DFT results

compound; symmetry; case; method; remark; result; measured
ordered Sc0.6Ga0.4N; Immm, No. 71; -; HSE06; -; theoretical band gap 2.13 eV; -
FeSbO4; Cmmm; +2.4% uniaxial strain along [010]; PBEsol; -; volume 11.3 Å³/atom; -
ScInGaN3; P3m1, No. 156; -1.6% isotropic strain within the (10-10) plane; WC; -; theoretical smallest direct gap 1.858 eV; -
ZnAl2Se2Te2; C2, No. 5; -; PBE; -; volume 28.7 Å³/atom; -
NaH4N3C3O4; P-1, No. 2; [001] axis strained uniaxially by +1%; PBE+D3(BJ); -; "energy relative to the unstrained cell 0.191 meV/atom; uniaxial stress, positive in tension 0.821 GPa"; -
ordered WS0.75SeTe0.25; Cm, No. 8; [010] axis strained uniaxially by +1.6%; PET-OMAD-S+D3(BJ) (machine-learned potential); -; volume 18.8 Å³/atom; -
ordered Sn0.25Si0.25Ge0.5; P3m1, No. 156; -; GFN1-xTB (tight binding); -; lowest optical phonon at the zone centre (negative if imaginary) 40.76 cm⁻¹; -
Cs4PdNiSb4; C2/m, No. 12; -; WC; -; formation energy -0.48 eV/atom; -
InGaAlSb3; P3m1, No. 156; -; r2SCAN; without LO-TO splitting; highest zone-center phonon frequency 318 cm-1; -
ZrSSe; P-3m1; on the lattice of SnSSe; PBE+D3(BJ); doubtful: differences from other cells or methods may come from unequal k-meshes, smearings or other settings; bulk modulus 31 GPa; -
KAlNb2O6; P4/mmm, No. 123; -; PBE; -; "density 4.437 g/cm³; mean distance to the nearest neighbour 2.177 Å; lattice constant a 4.020 Å; lattice constant c 8.056 Å; mean distance from the Al site to its 12 nearest neighbours 2.837 Å"; -
ScBi2FeO6; R3; +2% biaxial strain in the (0001) plane; PBE; -; "largest spin moment on one atom 3.925 μB; energy relative to the unstrained cell 7.985 meV/atom; mean in-plane stress, positive in tension 4.759 GPa"; -
B2NSb; Amm2, No. 38; lattice parameters set to B2NAs values; r2SCAN+D3(BJ); -; theoretical band gap 0.00 eV; -
Pt7NiGeSi7; Pm, No. 6; [010] axis strained uniaxially by +1.2%; PBE; -; theoretical band gap 0.00 eV; -
Mg5Hg; P2/m; -; PET-OMat-S (machine-learned potential); -; lowest optical phonon at the zone centre (negative if imaginary) 23.84 cm⁻¹; -
cubic perovskite lanthanum scandate; -; -; PBE; -; "density 5.685 g/cm³; mean distance to the nearest neighbour 2.207 Å; lattice constant a 4.076 Å; mean distance from the Sc site to its 6 nearest neighbours 2.038 Å"; LaScO3 (perovskite, Pnma): density = 5.786 g/cm³ (from unit-cell volume)
PbSc2Te4; R-3m, No. 166; -; r2SCAN+rVV10; -; volume 31.3 Å³/atom; -
thortveitite-type yttrium disilicate; -; [001] axis strained uniaxially by +1.6%; PBE; -; volume 13.4 Å³/atom; unstrained Y2Si2O7 (C2/m): volume = 12.91 Å³/atom (100 K, diffraction)
Hg3S2Se; Cm, No. 8; -; MACE-MPA-0 (machine-learned potential); -; formation energy -0.16 eV/atom; -
Ta5TiC2N4; Cm, No. 8; -; PET-OMat-S (machine-learned potential); -; volume 11.6 Å³/atom; -
Pb3CGe2; P3m1, No. 156; -; LDA; without LO-TO splitting; highest zone-center phonon frequency 484 cm-1; -
MnPtTe2; Pmma, No. 51; [100] axis strained uniaxially by -1%; vdW-DF-cx; -; net magnetic moment 0.79 μB/atom; -
FeNiBi2O8; Imm2; -; PBE+U; -; "lattice constant a 6.801 Å; lattice constant b 6.861 Å; lattice constant c 6.451 Å"; -
LiSbSe2; R-3m, No. 166; -; HSE06@PBE; -; theoretical band gap 0.94 eV; -
BiSbSe2Te; R3m, No. 160; -; HSE06; -; theoretical smallest direct gap 0.688 eV; BiSbSe2Te (alloy, R-3m): band gap = 0.16 eV (300 K, onset of infrared transmittance)
α-germanium nitride; -; -; LDA; -; formation energy -0.47 eV/atom; Ge3N4 (phase not stated): formation enthalpy = -15.1 kcal/mol (298 K)
ordered Hf0.25Zr0.75S0.5Se1.5; Pm, No. 6; [010] axis strained uniaxially by +1.5%; PBE+D3(BJ); -; "lattice constant a 6.391 Å; lattice constant b 3.763 Å; lattice constant c 11.96 Å; density 5.718 g/cm³; mean distance to the nearest neighbour 2.613 Å; shortest distance from Hf to its first shell of neighbours 2.544 Å"; -
K3P (potassium phosphide); P63/mmc, No. 194; -; GW (G0W0@PBE); -; theoretical band gap 0.48 eV; -
ordered In0.75Al0.25N; C2/m, No. 12; -; r2SCAN; -; mean electron effective mass 0.14 m_e; -
BiSbS3; C2, No. 5; -; HSE06@PBE; -; theoretical band gap 1.34 eV; -
Pb2Hg2SeSTe2; Pmm2; -; SevenNet-0 (machine-learned potential); -; volume 37.5 Å³/atom; -
Mo2ReS6; Cm, No. 8; -3% isotropic strain within the (001) plane; revTPSS; -; density of states within about 0.2 eV of the Fermi level 0.339 states/eV per atom; -